First-principles data

Compound	Symmetry	Case	Method	Remark	Maximum zone-center phonon frequency (no LO-TO splitting) [1/cm]	experimental value
tetragonal TiAu4Al3	#123	-	PET-OMat-S (machine-learned potential)	without LO-TO splitting	257	-
cubic Ta2CrRu	#225	-	r2SCAN	without LO-TO splitting	278	-
trigonal ZnSbAs	#156	on the lattice of HgSbAs	PBEsol	without LO-TO splitting	133	-
tetragonal Nb2Cr	#140	-	HSE06	without LO-TO splitting	215	-
tetragonal LiO	#136	at 12 GPa	r2SCAN	without LO-TO splitting	891	LiO (P63/mmc) at ambient pressure: highest zone-centre phonon 788 cm⁻¹ (powder, Raman)
open-framework Si (Si24)	Cmcm	-	LDA	without LO-TO splitting	534	Si (diamond cubic, Fd-3m): highest zone-centre phonon 520 cm⁻¹ (single crystal, micro-Raman)
delta-AuSn	P63/mmc	-	HSE12s	without LO-TO splitting	157	-
tetragonal In2Ga3AlP6	#115	-	SG4	without LO-TO splitting	439	-